First-principles data

According to r2SCAN, a (1 0 0) slab of K3Cu3W2S7 in P21, no. 4 has a surface energy γ of 0.04 J/m².

According to r2SCAN, PrNb3O9 in Pna21 has a formation energy of -3.11 eV per atom.

According to r2SCAN, a (0 1 0) slab of TiSi39C40 in Cm, no. 8 has a surface energy γ of 2.99 J/m².

At the r2SCAN level, VIrSi in F-43m, no. 216 shows a calculated density of 9.67 g/cm3, an E_compound − E_competing phases of 62 meV atom⁻¹ and a crystal binding energy relative to isolated atoms of 6.23 eV per atom.

At the r2SCAN level, a (11-20) slab of rhombohedral Mn5Al8 shows a surface energy γ of 1.36 J/m².

According to r2SCAN+rVV10, (CO2)(BCl3) in P63/mmc has a calculated density of 1.71 g/cm3 and a crystal binding energy relative to isolated atoms of 4.62 eV per atom.

According to r2SCAN+D4, Al4SbSiTe3 in P3m1, no. 156 has a net magnetization of 0.00 μB/atom.

At the r2SCAN+rVV10 level, Rb8Hg4InVSi2Te16 in P-42m shows an elastic shear modulus of 12 GPa and an E of 29 GPa.

According to r2SCAN+D4, Pt2B in P-3m1, no. 164 has a formation energy of -0.18 eV per atom.

At the r2SCAN+rVV10 level, Na2SnGeP2 in Pmc21, no. 26 shows a formation energy of -0.36 eV per atom.

According to r2SCAN+rVV10, CsAu in Cmmm has a calculated bandgap of 0.66 eV. As measured, CsAu (Pm-3m) has a band gap of 2.5 eV.

According to r2SCAN+U+rVV10, CaMn2Si4O12 in P-1, no. 2 has an incompressibility of 78 GPa.

According to r2SCAN, CoPdPt2 in R-3m has a max. atomic moment of 2.22 Bohr magnetons, a magnetic polarization J of 0.62 T, an abs(P(EF)) of 52 % and an energetic preference for ferromagnetism over the lowest-lying alternative ordering of 16 meV per magnetic atom.

According to r2SCAN, AgCd2AlO4 in I-42m, no. 121 has a calculated density of 6.14 g/cm3, an E_compound − E_competing phases of 92 meV atom⁻¹ and a crystal binding energy relative to isolated atoms of 4.11 eV per atom.

At the r2SCAN level, H at an interstitial site in MgAl2N2 in R-3m, no. 166 shows a volume change on inserting one H atom of 3.9 Å^3 and a net cell magnetic moment change ΔM for one added H atom of 0.00 Bohr magnetons.

At the HSE06 level, MoGa2 in P6222, no. 180 shows a mean atomic volume of 15.2 Å³/atom.

According to r2SCAN, a (0001) slab of PbAl2S3 in P-31m, no. 162 has a surface energy γ of 0.20 J/m².

At the r2SCAN level, BaSrCuSF3 in P4/nmm shows an incompressibility of 70 GPa.

According to r2SCAN+rVV10, Sr5Bi2Te2 in R3, no. 146 has a calculated density of 5.50 g/cm3, an E_compound − E_competing phases of 84 meV atom⁻¹ and a crystal binding energy relative to isolated atoms of 3.67 eV per atom.

At the r2SCAN level, Ba2CaO2I2 in I4/mmm, no. 139 shows a mean atomic volume of 27.9 Å³/atom.

According to r2SCAN, Sm2Sc2SnSiO in C2/m has a mean atomic volume of 21.5 Å³/atom.

At the r2SCAN+rVV10 level, GdSb18As5S36 in P1, no. 1 (remark: the magnetic order is undecided) shows a net magnetization of 0.12 μB/atom.

At the r2SCAN level, ZrCoGa2Al3 in Cmmm, no. 65 (slab: large) (remark: −1.27 eV on another face) shows a N adsorption energy (r2SCAN) of -1.82 eV.

According to r2SCAN, Pr4Th6H6Se15 in P-6, no. 174 (remark: 4f moments left out) has a net magnetization of 0.00 μB/atom.